DFT results

According to SevenNet-0 (machine-learned potential), monoclinic Ge2 Pd3 Pt1 in C2/c has a ΔEf of -0.48 eV atom⁻¹.
According to HSE06, the (001) surface plane of orthorhombic Fe1 La1 Si2 in Cmcm (6.0 Å film) has a computed VBM–CBM gap of 0.00 eV.
At the GGA-PBEsol level, a Ge-on-Sn substitution in tetragonal La4 Sb2 Sn1 in I4̄2d (1 in 4) shows a DOS within ~0.4 eV of EF of 0.851 states/eV per atom.
In the lab, Cu1 Sb2 Tb1 (P4/nmm) shows a volume of 22.33 Å³/atom (diffraction). According to MACE-MPA-0 (machine-learned potential), tetragonal Cu1 Sb2 Tb1 in P4/nmm has a mean atomic volume of 23.1 Å3/atom.
When CdS (F-43m) is measured, a = 5.83 Å (zincblende, 300 K). At the HSE06 level, zinc-blende cadmium(II) sulfide shows a cell length a of 5.886 Å.
According to GGA-PBEsol, the (001) surface plane of tetragonal K₂UO₄ (potassium uranate) in I4/mmm (19.8 Å film) has an E_vac − E_CBM of 2.07 eV.
According to r²SCAN, the (101) surface plane of tetragonal B2 Fe3 in P4/mbm (7.5 Å film) has a net magnetic moment μ of 1.46 μB/atom.
According to HSE06, a Sc-on-Ti substitution (site 2 of 2) in orthorhombic BaTiO₃ (barium titanium oxide) in C222₁ (1 in 6) (remark: doubtful: it includes the strain energy of another functional's geometry) has a substitution energy of 1.81 eV.
At the rVV10 level, monoclinic Au1 I3 Na1 in C2/m (remark: doubtful) shows an orientationally averaged effective hole mass (harmonic average) of 0.405 m_0.
At the LDA level, YSc3O6 in Pmn21 shows a computed VBM–CBM gap of 2.51 eV.
According to LDA, Ag substituting for Zn in wurtzite ZnTe in P63mc (1 in 18) has a substitution energy of 1.24 eV.
According to HSE06, an Ag-on-Cu substitution in tetragonal Ca2 Cu1 La1 in P4mm (1 in 8) has a substitution energy of -0.31 eV.
According to HSE03+SOC, the neutral H interstitial in trigonal Ba1 Bi1 O6 Pt1 in P312 (27-atom cell) has a DOS within ~0.4 eV of EF of 0.291 states/eV per atom.
According to OFR2, tetragonal Hf1 Mo1 N1 in P4/nmm (remark: doubtful: it includes the strain energy of another functional's geometry) has a ΔEf of -1.33 eV atom⁻¹.
At the MACE-MPA-0 (machine-learned potential) level, a neutral As vacancy in trigonal As1 B3 P2 in P3m1 (24-atom cell, from the pure elements) shows an E_f of 3.29 eV.
At the r²SCAN level, a (100) film of KMnF3 (about 9 Å thick) (remark: not the ground state) shows an E_vac − E_CBM of 2.21 eV.